DFT results

BEEF-vdW gives V<sub>Se</sub><sup>0</sup> (site 3 of 6) in monoclinic In<sub>7</sub>GaTe<sub>2</sub>Se<sub>6</sub> (space group Pm, no. 6) (pure-element reservoirs, 32-atom supercell) (remark: doubtful: it includes the strain energy of another functional's geometry) a defect formation energy of 2.1 eV.

optB88-vdW gives a tetragonal yttrium tetraboride(101) slab (space group P4/mbm, no. 127) (t<sub>film</sub> = 3.5 Å) a density of states N(E) averaged over approximately E<sub>F</sub> ± 0.2 eV of 0.385 states/eV per atom.

DFT (r2SCAN) gives the (001) surface of BaAsF (space group Cmcm) (8.7 Å film) (remark: doubtful) a density of states N(E) averaged over approximately E<sub>F</sub> ± 0.2 eV of 0.277 states/eV per atom.

DFT-LDA predicts that a monoclinic hafnia(100) slab (space group C2/m, no. 12) (t<sub>film</sub> = 5.2 Å) has an E<sub>vac</sub> − E<sub>VBM</sub> of 7.2 eV.

r²SCAN+rVV10 predicts that a tetragonal Cu<sub>2</sub>CoBr<sub>4</sub>(101) slab (space group I-42m, no. 121) (t<sub>film</sub> = 4.9 Å) has a surface energy of 0.2 J m-2.

DFT (r2SCAN) predicts that Bi<sub>Sb</sub> in monoclinic FrPbSb (space group C2/m, no. 12) (1/12 substitution) has a density of states N(E) averaged over approximately E<sub>F</sub> ± 0.4 eV of 0.182 states/eV per atom.

PET-OMat-S (machine-learned potential) predicts that Sc6PtCu5 (space group Cmmm) (remark: without LO-TO splitting) has a highest Γ-point phonon frequency of 243 cm-1.

DFT (r2SCAN) predicts that a rock-salt gallium(III) nitride(110) slab (space group Fm-3m, no. 225) (t<sub>film</sub> = 10.5 Å) has a CBM depth below vacuum of 4.8 eV. Experimentally, GaN (P63mc) has an electron affinity of 4.1 eV (n-type).

hybrid DFT (HSE06) predicts that Sb<sub>Se</sub> (next to 4 Hg) in orthorhombic MgHg<sub>3</sub>Se<sub>2</sub>Te<sub>2</sub> (space group Pmm2, no. 25) (1/8 substitution) has a theoretical widest band gap in the vicinity of the Fermi level of 0.227 eV and a theoretical energy separation between the highest filled and lowest empty states of 0.000 eV.

AM05 gives Y<sub>La</sub> (15-fold site) in orthorhombic La<sub>3</sub>AlO (space group Cmcm, no. 63) (1/18 substitution) (remark: doubtful: it includes the strain energy of another functional's geometry) a substitution energy of -0.3 eV.

DFT (PBEsol) gives orthorhombic silver thioarsenate (space group Pmn2<sub>1</sub>, no. 31) an onset energy of strong light absorption (abs. coeff. 10/μm) of 1.462 eV, an optical reflectance for 589 nm light of 27.70 %, a 589 nm refractive index of 3.070, an imaginary refractive index (589 nm) of 0.648, a 193 nm refractive index of 2.264 and an imaginary refractive index (193 nm) of 1.376.

HISS gives the (100) surface of CuSn2GaO4 (space group C2/m) (16.9 Å film) a theoretical E<sub>g</sub> of 2.2 eV.

DFT (PBEsol) predicts that Co7NiCu4 (space group P3m1) has an a-axis lattice constant of 2.466 angstrom and a c-axis lattice parameter of 24.34 angstrom.

DFT-LDA gives Se<sub>i</sub><sup>0</sup> in orthorhombic Cd<sub>4</sub>SSe<sub>3</sub> (space group Amm2, no. 38) (periodic cell with 32 atoms) a theoretical widest band gap in the vicinity of the Fermi level of 0.256 eV and a theoretical energy separation between the highest filled and lowest empty states of 0.256 eV.

MACE-MPA-0 (machine-learned potential) predicts that corundum-type vanadium(III) oxide has an average volume per atom of 11 Å3/atom. In experiments on V2O3 (R-3c), the volume is 9.88 Å³/atom (diffraction).

hybrid DFT (HSE06) gives tetragonal MgSc<sub>3</sub>In<sub>2</sub> (space group P4/mmm, no. 123) a theoretical E<sub>g</sub> of 0.0 eV.

mBJ predicts that Te<sub>Se</sub> in wurtzite magnesium selenide (space group P6<sub>3</sub>mc, no. 186) (1/18 substitution) has a theoretical widest band gap in the vicinity of the Fermi level of 3.899 eV and a theoretical energy separation between the highest filled and lowest empty states of 3.899 eV. When undoped MgSe (zinc blende, F-43m) is measured, the band gap is 4.05 eV (300 K).

TASK gives V<sub>Ga</sub><sup>0</sup> (site 2 of 3) in trigonal Ga<sub>3</sub>BN<sub>2</sub>P<sub>2</sub> (space group P3m1, no. 156) (periodic cell with 32 atoms) a density of states N(E) averaged over approximately E<sub>F</sub> ± 0.4 eV of 0.126 states/eV per atom.

PET-OMat-S+D3(BJ) (machine-learned potential) predicts that a neutral As-on-P antisite (site 1 of 6) in Ga3Al5P6As2 (space group Pm) (32-atom cell, from the pure elements) has a defect formation energy of 0.3 eV.

DFT (r2SCAN) predicts that triclinic La<sub>3</sub>Ag<sub>3</sub>In (space group P-1, no. 2) has a density of states N(E) averaged over approximately E<sub>F</sub> ± 0.4 eV of 0.995 states/eV per atom.

PET-MAD-S 1.6 (machine-learned potential) gives Sc<sub>Ti</sub> (site 1 of 2) in monoclinic titanium (space group C2/m, no. 12) (1/36 substitution) a substitution energy of 0.4 eV.

hybrid DFT (HSE06) gives cubic chromium metal (space group Pm-3n, no. 223) a density of states N(E) averaged over approximately E<sub>F</sub> ± 0.4 eV of 0.377 states/eV per atom.

GAM gives Pt5PdCu6 (space group P2/m) a density of states N(E) averaged over approximately E<sub>F</sub> ± 0.4 eV of 0.909 states/eV per atom.

hybrid DFT (HSE06) predicts that the (010) surface of La2Co2Ge2N (space group C2/m) (9.8 Å film) has a density of states N(E) averaged over approximately E<sub>F</sub> ± 0.2 eV of 0.552 states/eV per atom.

DFT (r2SCAN) gives Hf substituting for Ta in Ca2Ta2O7 (space group C2/m) (1 in 6) a net magnetic moment of the simulation cell (spin only) of 1 Bohr magnetons and a max. atomic spin moment m<sub>s</sub> of 0.407 Bohr magnetons.

DFT (PBEsol) gives the (100) surface of LaNi9In2 (space group P4/mbm) (12.3 Å film) a vacuum work function of 4.7 eV.

BEEF-vdW predicts that Cd<sub>Li</sub> in rhombohedral Li<sub>2</sub>BaMg<sub>2</sub>Si<sub>2</sub> (space group R-3m, no. 166) (1/14 substitution) (remark: doubtful: it includes the strain energy of another functional's geometry) has a substitution energy of 0.5 eV.

hybrid DFT (HSE06) predicts that cubic MgPtCuIn (space group F-43m, no. 216) has a density of states N(E) averaged over approximately E<sub>F</sub> ± 0.4 eV of 0.267 states/eV per atom.

DFT (r2SCAN) predicts that a film, in (110) orientation, of GdPtSi (thickness t ≈ 7 Å) has a total magnetic moment per atom of 2.4 Bohr magnetons per atom.

PET-OMAD-S (machine-learned potential) gives trigonal CaMgCu<sub>2</sub>P<sub>2</sub> (space group P-3m1, no. 164) (remark: without LO-TO splitting) a highest Γ-point phonon frequency of 325 cm-1.

PET-MAD-S 1.6 (machine-learned potential) predicts that monoclinic BaCaZn (space group C2/m, no. 12) has a B<sub>0</sub> of 19 GPa.

DFT (r2SCAN) gives V<sub>Y</sub><sup>0</sup> in monoclinic Na<sub>2</sub>YScSe<sub>4</sub> (space group P2/m, no. 10) (periodic cell with 32 atoms) (remark: doubtful: the moment doesn't fit the electron count, so bands are partly filled on this k-mesh) a net magnetic moment of the simulation cell (spin only) of 2.66 Bohr magnetons and a max. atomic spin moment m<sub>s</sub> of 0.388 Bohr magnetons.